First-principles data

* Sr3Pd7In2 (C2/m), neutral vacancy on the Pd sublattice (V_Pd) (6-fold site), 36-atom cell, from the pure elements: DFT (r2SCAN) defect formation enthalpy ΔHf 1.91 eV
* elpasolite Cs2NaBiCl6, neutral Bi self-interstitial (Bi_i), 30-atom cell: hybrid DFT (HSE06) calculated largest eigenvalue gap in the neighborhood of the Fermi level 2.471 eV, calculated HOMO-LUMO gap 0.000 eV [lab value: undoped Cs2NaBiCl6 (Fm-3m): optical gap 3.42 eV (UV-vis absorption)]
* Pt2CuAl (P4/mmm), neutral He interstitial (He_i), 32-atom cell, from the pure elements: r²SCAN+D3(BJ) defect formation enthalpy ΔHf 4.46 eV
* UFe8Al4 (C2/m): DFT (PBEsol) (remark: doubtful) cell parameter a 9.602 angstrom, unit-cell edge length b 8.377 angstrom, lattice parameter c 4.694 angstrom
* Heusler UNi2In, Hf at the U position (Hf_U), 1 in 8: rVV10 mean density of states in a window of roughly ±0.4 eV centred on EF 1.485 states/eV per atom
* Co4PdNi(11-20) surface (P-6m2), 7.6 Å film: EAM (force field) specific surface energy 2.00 J/m²
* Ba3Pd7In2, (100) thin film, about 14 Å thick (on the ordered crystal's own axes), with Mg for the outermost In: DFT (PBEsol) (remark: doubtful: a label or description may not fit the structure that was computed) average nearest-neighbor distance ⟨dNN⟩ 2.816 angstrom, thickness between the outermost atoms 12.84 angstrom, substituent–host nearest-neighbor distance in the film 2.669 angstrom
* CrPdP (P-62m): hybrid DFT (HSE06) calculated VBM–CBM gap 0.00 eV
* Rb2RuCl4Br2 (I4/mmm): DFT (LDA) net magnetization 0.22 μ_B/atom
* Sr2Cu2CoO2Se2(100) surface (I4/mmm), 3.9 Å film: DFT (r2SCAN) (remark: doubtful: it includes the strain energy of another functional's geometry) specific surface energy 0.69 J/m²
* rutile IrO2: DFT (r2SCAN) mean density of states in a window of roughly ±0.2 eV centred on EF 0.469 states/eV per atom
* Au2AgZn(10-10) surface (R-3m), 8.4 Å film: vdW-DF-cx (remark: doubtful: the cells may differ in a second way, such as a distortion that only some of them made, so their differences needn't come from the stated change) E_vac − EF 4.58 eV
* Co7PdMn4Ga4 (Fd-3m), far pair: optB88-vdW mean density of states in a window of roughly ±0.4 eV centred on EF 0.579 states/eV per atom, spin polarization P close to the Fermi level 54.46 %, total spin moment ms of the cell 34.39 μB, largest on-site spin moment 2.937 μB
* Pt5AgSi (P4/mmm), neutral vacancy on the Si sublattice (V_Si), 28-atom cell, from the pure elements: hybrid DFT (HSE06) (remark: doubtful: it includes the strain energy of another functional's geometry) defect formation enthalpy ΔHf 4.28 eV
* RhPd3Te6 (R3), Ni substituting for Pd (site 2 of 3), 1 in 12: vdW-DF2 (remark: doubtful: it includes the strain energy of another functional's geometry) substitution energy E_sub 0.40 eV
* thortveitite (Sc2Si2O7) (C2/m), Se substituting for Sc, 1 in 8: HLE17 total spin moment ms of the cell 1.007 μB, largest on-site spin moment 0.568 μB
* NaCl-type ZnSe: DFT (r2SCAN) V/N 18.8 Å³ per atom [lab value: ZnSe (F-43m): volume 22.55 Å³/atom (diffraction)]
* pyrochlore Gd2Ti2O7: hybrid DFT (HSE06) calculated largest eigenvalue gap in the neighborhood of the Fermi level 4.451 eV, calculated HOMO-LUMO gap 4.451 eV, largest on-site spin moment 6.906 μB [lab value: band gap 3.5 eV (cubic pyrochlore), ordered moment 6.7 μB (for Gd, give or take 0.1, the largest, on the ordered three quarters of sites, at 0.03 K, by neutron diffraction, on a powder)]
* Fr2SnI4 (I4/mmm): DFT (r2SCAN) calculated minimum direct band gap 1.138 eV
* NaRhSe2 (R-3m), Co at the Rh position (Co_Rh), 1 in 7: hybrid DFT (HSE06) calculated largest eigenvalue gap in the neighborhood of the Fermi level 1.599 eV, calculated HOMO-LUMO gap 1.599 eV
* Zr7CN6 (C2/m), neutral vacancy on the Zr sublattice (V_Zr) (site 3 of 4), 42-atom cell: hybrid DFT (HSE06) mean density of states in a window of roughly ±0.4 eV centred on EF 0.234 states/eV per atom
* Sc3Fe2RuSi3 (Amm2): r²SCAN+SOC mean density of states in a window of roughly ±0.4 eV centred on EF 0.585 states/eV per atom, largest on-site spin moment 1.178 μB, largest magnitude of the atomic orbital moment μL 0.030 μB
* ScV2B6 (P6/mmm), Zr at the vanadium position (Zr_V), 1 in 12: r²SCAN+rVV10 mean density of states in a window of roughly ±0.4 eV centred on EF 0.294 states/eV per atom
* B5P2AsSb2 (P1): HSE03 V/N 14.2 Å³ per atom